crystal, space group, case, expt., theory, remark, result
Ti2Co3Ir, R-3m, "+3.38% shear, axes [11-20] and [0001]", -, PBEsol, -, density of states N(E) averaged over approximately E_F ± 0.2 eV 1.379 states/eV per atom; strain energy 5.346 meV/atom; tangential stress 3.987 GPa
Co4Ga3Sn, P4/mmm, -0.75% strain applied along the [100] axis, -, PET-OMAD-S (machine-learned potential), -, strain energy 0.311 meV/atom; uniaxial stress σ (positive in tension) -1.156 GPa
Ag2CeN2, P-3m1, +1.2% biaxial strain in the (0001) plane, -, HSE06, doubtful, calculated E_g 0.66 eV
C14H16N2O6, P-1, pressurized to 2 GPa, -, r2SCAN+D3(BJ), -, lattice parameter a 3.891 Å; b-axis length 8.496 Å; lattice parameter c 9.091 Å; mass density 1.748 g/cc; mean NN distance 1.171 Å; shortest H–neighbor distance in the first coordination shell 1.006 Å
Na2LaRuO6, Fm-3m, -, -, BEEF-vdW, -, lowest Γ-point phonon frequency excluding acoustic modes (imaginary reported as negative) -145.4 cm⁻¹
NaFeClBr3, P1, at the lattice parameters of AgFeClBr3, -, PBEsol, doubtful, harmonic mean of the directional hole effective masses 2.310 m0
Be3Mg3SeTe5, P3m1, -, -, HSEsol, -, calculated E_g 2.68 eV
GdSbO4, P2/c, -, -, HSE06, -, highest spin magnetic moment among all atomic sites 6.843 μB
SnGeSe2, Pm, -1.5% strain applied along the [010] axis, -, LDA, -, harmonic mean of the directional hole effective masses 0.329 m0
Al4PAsBiSb, Pm, -, -, HSE06, -, calculated lowest direct band-gap energy E_dir 0.922 eV; harmonic mean of the directional hole effective masses 0.185 m0
Ag2HfSeO6, Fm-3m, -, -, HSE06, -, cell volume per atom 11.3 A^3/atom
Mg2SeS, P-4m2, -, -, SevenNet-l3i5 (machine-learned potential), -, cell volume per atom 25.0 A^3/atom
CoB, I41/amd, -, CoB (Pnma): volume 7.86 Å³/atom (diffraction), r2SCAN, -, cell volume per atom 7.6 A^3/atom
ErTi3N4, P63/mmc, -, -, r2SCAN, -, cell volume per atom 10.4 A^3/atom
Hg4ZnSeTe4, R3m, +0.5% uniaxial strain along [0001], -, GAM, doubtful: the differences between the cells may be largely numerical noise or rounding, strain energy 0.059 meV/atom
ZrPt2SSe5, P3m1, -, -, r2SCAN+rVV10, -, cell volume per atom 22.3 A^3/atom
Au2Al2SeS3, C2, -, -, LDA+SOC, -, calculated E_g 1.42 eV
Y3Fe2Co6Ni, R-3m, -, -, WC, -, density of states N(E) averaged over approximately E_F ± 0.4 eV 1.228 states/eV per atom; spin polarization near the Fermi level -51.09 %; highest spin magnetic moment among all atomic sites 2.523 μB
Ta8Ni, I4/mmm, -, -, MACE-MPA-0 (machine-learned potential), without LO-TO splitting, highest-frequency Γ mode without LO–TO splitting 142 cm⁻¹
zinc molybdate, I41/a, -, ZnMoO4 (P-1): volume 14.27 Å³/atom (diffraction), PET-MAD-S 1.6 (machine-learned potential), -, cell volume per atom 11.2 A^3/atom
Sc5CoGa4, P4/mmm, -1% biaxial strain parallel to (001), -, PBEsol, -, out-of-plane strain normal to (001) 1.645 %
RbLiZnTe2, I-4m2, -, -, LDA, -, Hill shear modulus 17.39 GPa; VRH Young's modulus 44.02 GPa; elastic stiffness constant C11 66.82 GPa; elastic stiffness constant C12 13.06 GPa; elastic stiffness constant C13 19.23 GPa
IBrCl2, P-1, -, -, PET-MAD-S 1.6+D3(BJ) (machine-learned potential), -, lowest Γ-point phonon frequency excluding acoustic modes (imaginary reported as negative) 40.68 cm⁻¹
YCo2NiGa4, R-3m, "uniaxial [0001] strain of -1.5%, laterally clamped", -, MACE-MPA-0 (machine-learned potential), -, strain energy 1.615 meV/atom; uniaxial stress σ (positive in tension) -2.247 GPa
Cr3Fe, P63/mmc, -, -, PBEsol, -, lowest Γ-point phonon frequency excluding acoustic modes (imaginary reported as negative) -97.15 cm⁻¹
C6H5N3OS, P21, at 4 GPa, -, HSE06+D3(BJ), -, calculated lowest direct band-gap energy E_dir 3.367 eV
TiW2, P63/mmc, -, -, SevenNet-0 (machine-learned potential), -, bulk elastic modulus 190 GPa
BaMn2NP, Cmcm, -, -, MACE-MPA-0 (machine-learned potential), not the ground state, lowest Γ-point phonon frequency excluding acoustic modes (imaginary reported as negative) 86.61 cm⁻¹
Ti6CoPd, Pm-3, -, -, HSE06, -, density of states N(E) averaged over approximately E_F ± 0.2 eV 0.929 states/eV per atom
Fe3Ni2, R-3m, -, -, PBEsol, doubtful, cell volume per atom 10.2 A^3/atom
Cu2CdO4, I41/a, -1.5% biaxial strain parallel to (001), -, PBEsol, -, strain energy 4.013 meV/atom; mean in-plane stress (negative in compression) -3.451 GPa
Li2TlGaSe4, Aem2, -, -, CAM-B3LYP, -, calculated E_g 4.22 eV